kesterite-type copper zinc tin sulphide, (001)-plane biaxial strain: -1% | PBE+D3(BJ) | volume 19.7 Å³ per atom; vs measured: unstrained Cu2ZnSnS4 (I-4): volume = 20.02 Å³/atom (293 K, diffraction)
intermetallic CaPb3 (Pm-3m, No. 221) | PBEsol | formation energy -0.36 eV per atom
δ-MoN (P63mc), -2% biaxial strain in the (0001) plane | PET-MAD-S 1.6 (machine-learned potential) | volume 9.8 Å³ per atom; vs measured: unstrained MoN (P63mc): volume = 10.01 Å³/atom (diffraction)
cobalt nickel cadmium carbide Co3Ni3Cd2C2 (P4mm, No. 99) | PBE | density of states within about 0.2 eV of the Fermi level 0.778 states/eV per atom | spin polarisation near the Fermi level 12.04 % | largest spin moment on one atom 0.380 μB
WReS2Te2 (P-6m2, No. 187), at 6 GPa | PBE | density of states within about 0.2 eV of the Fermi level 0.367 states/eV per atom
gallium indium nitride Ga2InN3 (P3m1, No. 156) | PBEsol | calculated smallest direct gap 0.430 eV
intermetallic SnAl2 (P6222, No. 180) | PBEsol | density of states within about 0.2 eV of the Fermi level 0.493 states/eV per atom
ordered Cd0.5Zn0.5Te (P3m1, No. 156) | r²SCAN | shear modulus (Hill average) 18.29 GPa | Young's modulus (Hill average) 48.18 GPa | elastic constant C11 67.70 GPa | elastic constant C12 32.86 GPa | elastic constant C13 26.87 GPa